DFT results

| compound | space group | system | functional | result | experiment |
|---|---|---|---|---|---|
| magnesium zinc oxide (MgZn$_5$O$_6$) | No. 156 | +3% uniaxial strain along [1-100], other dimensions held | GGA-PBEsol | electron effective mass m* 0.17 mₑ | - |
| hafnium zirconium titanium nitride (HfZrTiN$_3$) | No. 44 | -3% biaxial strain in the (001) plane | GGA-PBE | electronic density of states near the Fermi level (within about 0.2 eV) 0.374 states/eV per atom; strain-induced change in total energy 34.50 meV atom⁻¹; average in-plane stress (tensile positive) -17.02 GPa | - |
| Te | No. 221 | +2.25% shear strain between [100] and [001] | PW91+SOC | electronic density of states near the Fermi level (within about 0.2 eV) 0.597 states/eV per atom; average band velocity magnitude at E$_F$ 13.88 10⁵ m/s; strain-induced change in total energy 0.012 meV atom⁻¹; τ 0.059 GPa | - |
| niobium tungsten molybdenum sulfide (NbW$_2$MoS$_8$) | No. 187 | - | GFN1-xTB (tight binding) | C33 88.18 GPa; C44 7.15 GPa | - |
| tetragonal rutile SnO$_2$ | - | - | AM05 | G$_{Hill}$ 82.14 GPa; polycrystalline Young's modulus (Hill) 213.8 GPa; C11 211.2 GPa; C12 153.7 GPa; C13 134.8 GPa | shear modulus = 101.8 GPa (cassiterite (rutile structure), 298 K, isotropic average), Young's modulus = 236 GPa (298 K), C11 = 261.7 GPa (single crystal), C12 = 177.2 GPa (single crystal), C13 = 155.5 GPa (single crystal) |
| Ge$_2$SeTe | - | 2D form, +2% biaxial strain in its plane | r²SCAN | hole conductivity effective mass (directional harmonic mean) 0.223 mₑ | - |
| cobalt germanide (CoGe$_2$) | No. 64 | - | GGA-PBEsol | unit cell dimension a 10.78 Å; cell parameter along the b axis 5.596 Å; unit cell dimension c 5.598 Å; mass density 8.032 g/cm^3; average nearest-neighbour interatomic distance 2.444 Å; minimum first-shell coordination distance d$_{min}$ of Ge 2.440 Å | CoGe2 (face-centered orthorhombic): density = 7.5 g/cm³ |
| zirconium tungsten carbide (ZrWC) | No. 156 | -0.75% biaxial strain in the (11-20) plane | CHGNet 0.3.0 (machine-learned potential) | strain-induced change in total energy 1.204 meV atom⁻¹; average in-plane stress (tensile positive) -1.811 GPa | - |
| Hg$_2$CdSTe$_2$ | No. 156 | - | Stillinger-Weber (force field) | bulk elastic modulus 49 GPa | - |
| Hg3Sb2P4 | P-43m | - | r²SCAN | mass density 6.691 g/cm^3; average nearest-neighbour interatomic distance 2.689 Å; unit cell dimension a 6.219 Å; average distance from the Hg site to its 4 nearest neighbors 2.697 Å | - |
| Ag$_6$CSe | No. 187 | - | GGA-PBEsol | mass density 8.988 g/cm^3; average nearest-neighbour interatomic distance 2.443 Å; unit cell dimension a 4.460 Å; unit cell dimension c 7.916 Å; first-shell ⟨d⟩ at the Ag site 2.651 Å | - |
| WMoS4 | - | sheet, +0.75% uniaxial strain along a shortest lattice vector | Stillinger-Weber (force field) | strain-induced change in total energy 0.545 meV atom⁻¹; uniaxial stress (tension positive) 0.820 N/m | - |
| intermetallic MnFePtNi | No. 47 | +1.5% biaxial strain in the (001) plane, other dimensions held | GGA-PBE | average nearest-neighbour interatomic distance 2.653 Å; minimum first-shell coordination distance d$_{min}$ of Ni 2.653 Å; maximum first-shell bond length around nickel 2.696 Å | - |
| tin oxide (Sn$_2$O$_3$) | No. 63 | on the lattice of Pb2O3 | LDA | calculated minimum direct energy gap 0.945 eV | - |
| cobalt arsenide (Co$_2$As) | No. 129 | - | WC | calculated band gap 0.00 eV | - |
| gallium aluminum nitride (Ga$_2$AlN$_3$) | No. 71 | - | r²SCAN | G$_{Hill}$ 181.4 GPa; polycrystalline Young's modulus (Hill) 440.4 GPa; Voigt-Reuss-Hill Poisson ratio ν$_{VRH}$ 0.214; polycrystalline longitudinal sound velocity 8.835 km s⁻¹; v$_t$ (polycrystal) 5.330 km s⁻¹ | - |